According to DFT-r2SCAN, Pt at the Rh position (PtRh) in Y$_3$RhZn$_2$ in P4/mmm, #123 (1 in 4) has a unit-cell edge length a of 3.513 Å, a lattice constant c of 10.59 Å, an average bond length at the dopant site (8 nearest neighbors) of 3.001 Å and a volumetric strain based on volume per atom of 0.390 %. According to DFT-HSE06, Cs$_3$As$_2$Cl$_9$ in P$\bar{3}$m1, #164 has a unit-cell edge length a of 7.585 Å and a lattice constant c of 9.117 Å. At the DFT-r2SCAN level, Na at the Hf position (NaHf) in cotunnite hafnium oxide (1 in 8) shows a unit-cell edge length a of 5.570 Å, a b of 3.334 Å, a lattice constant c of 6.548 Å, an average bond length at the dopant site (9 nearest neighbors) of 2.423 Å and a volumetric strain based on volume per atom of 2.283 %. At the DFT-r2SCAN level, Ir at the Sn position (IrSn) in CZTSe in I$\bar{4}$2m, #121 (1 in 4) shows a unit-cell edge length a of 5.677 Å, a lattice constant c of 11.26 Å, an average bond length at the dopant site (4 nearest neighbors) of 2.395 Å and a volumetric strain based on volume per atom of -1.941 %. At the DFT-r2SCAN level, Pt at the Cu position (PtCu) in MgCu$_2$SiS$_4$ in Pmn2$_1$, #31 (25% Pt) shows a unit-cell edge length a of 7.432 Å, a b of 6.586 Å, a lattice constant c of 6.159 Å, an average bond length at the dopant site (4 nearest neighbors) of 2.475 Å and a volumetric strain based on volume per atom of 0.964 %. At the DFT-PBEsol level, orthorhombic nickel germanide in Pnma, #62 shows a unit-cell edge length a of 5.320 Å, a b of 3.442 Å, a lattice constant c of 5.734 Å, a volumetric mass density of 8.308 g/cm^3, an avg. NN distance r$_{NN}$ of 2.324 Å and a shortest interatomic distance d$_{min}$ of 2.324 Å. When it is measured, a = 5.381, b = 3.428, c = 5.811 Å (on the paper's own axes). At the DFT-r2SCAN level, I at the Se position (ISe) in pyrite-type MgSe$_2$ (1 in 16) shows a unit-cell edge length a of 6.523 Å, an average bond length at the dopant site (4 nearest neighbors) of 2.865 Å and a volumetric strain based on volume per atom of 2.763 %. At the DFT-r2SCAN level, hexagonal-diamond Ge in P63/mmc shows a unit-cell edge length a of 3.995 Å and a lattice constant c of 6.597 Å. Experiment gives Ge (P63/mmc) a = 3.986, c = 6.577 Å (nanostructure, synchrotron X-ray diffraction). At the DFT-r2SCAN level, V substituting for Ti in TiRh4Zn2Al in P4/mmm (1 in 4) shows a unit-cell edge length a of 4.222 Å, a lattice constant c of 6.031 Å, an average bond length at the dopant site (8 nearest neighbors) of 2.580 Å and a volumetric strain based on volume per atom of -0.485 %. According to DFT-r2SCAN, Ru at the Co position (RuCo) in L21 Co$_2$FeAl (6.25% Ru) has a unit-cell edge length a of 5.680 Å, an average bond length at the dopant site (8 nearest neighbors) of 2.501 Å and a volumetric strain based on volume per atom of 1.137 %. At the DFT-r2SCAN level, Hg substituting for Au (site 3 of 4) in Au9CuIn2 in P4/mmm (1 in 18) shows a unit-cell edge length a of 4.206 Å, a lattice constant c of 12.11 Å, an average bond length at the dopant site (12 nearest neighbors) of 2.990 Å and a volumetric strain based on volume per atom of 1.187 %. According to DFT-HSE06, F at the O position (FO) in Na$_2$LaO$_6$I in R$\bar{3}$, #148 (1 in 18) has a unit-cell edge length a of 5.851 Å, a lattice constant c of 14.33 Å and a volumetric strain based on volume per atom of 2.625 %. According to r2SCAN+D3(BJ), Cl at the S position (ClS) (site 4 of 4) in TaW$_3$S$_8$ in Imm2, #44 (1 in 16) has a unit-cell edge length a of 3.204 Å, a b of 24.65 Å, a lattice constant c of 5.547 Å, an average bond length at the dopant site (3 nearest neighbors) of 2.486 Å and a volumetric strain based on volume per atom of -0.107 %. According to DFT-HSE06, YSeO3F in P21/m has a unit-cell edge length a of 4.391 Å, a b of 7.006 Å, a lattice constant c of 6.563 Å, a volumetric mass density of 3.882 g/cm^3, an avg. NN distance r$_{NN}$ of 1.855 Å and a β angle of the conventional unit cell of 95.48 °. According to DFT-PBEsol, Hf at the Sb position (HfSb) (site 2 of 2) in a sheet of Bi$_3$InSb$_2$Te$_9$ (1 in 4) has a unit-cell edge length a of 4.283 Å, a b of 11.33 Å, a thickness t measured between outermost atomic centres of 7.486 Å, an average bond length at the dopant site (6 nearest neighbors) of 2.896 Å and a per-atom area change ΔA/A$_0$ of -0.213 %. At the DFT-PBEsol level, Zr at the Cr position (ZrCr) in A15 Cr$_3$Rh (1 in 24) (remark: doubtful) shows a unit-cell edge length a of 4.612 Å, an average bond length at the dopant site (14 nearest neighbors) of 2.757 Å and a volumetric strain based on volume per atom of 2.612 %.